Simulation summary

| Formula | Symmetry | System | Method | Remark | Calculated minimum direct energy gap [eV] | measured |
|---|---|---|---|---|---|---|
| SnMo3S5Se3 | P3m1 | - | hybrid DFT (HSE06) | - | 0.754 | - |
| AlBP2 | Pm | +1% uniaxial strain along [001], other dimensions held | PBE0@PBE | - | 1.979 | - |
| Ga2AlN3 | Cc | -1% uniaxial strain along [100] | PBE0@PBE | - | 4.478 | Ga2AlN3 (alloy, P63mc): band gap = 4.09 eV (film, photoluminescence peak) |
| Zn2Ga3AlO8 | R-3m | +1.5% biaxial strain in the (0001) plane | DFT-PBE | - | 2.736 | - |
| Al2InN3 | P-3m1 | -2% biaxial strain in the (0001) plane | HSE06@PBE | - | 3.998 | - |
| MgGe2HfO5 | P3m1 | - | LAK | - | 1.474 | - |
| cubic BAs | - | - | DFT (LDA) | - | 3.302 | smallest direct gap = 4.12 eV (zinc blende, 300 K, spectroscopic ellipsometry) |
| cubic GeS | Fm-3m | - | mBJ | doubtful: the gap is so narrow that the bands may be crossed or inverted | 0.020 | GeS (Pnma): smallest direct gap = 1.6 eV (single crystal, room-temperature absorption) |
| HfO2 | P-3m1 | - | GW (G0W0 from PBE) | - | 6.772 | HfO2 (monoclinic, P21/c): smallest direct gap = 5.61 eV (powder, 300 K, diffuse reflectance) |
| Pb2Se2VO8Cl | P21 | +0.75% shear strain between [010] and [100] | DFT (r2SCAN) | - | 1.634 | - |
| ZnSn2CaO4 | P4mm | - | DFT (LDA) | - | 1.775 | - |
| Sn3HfS2Se6 | P3m1 | - | HSE06@PBE | - | 1.534 | - |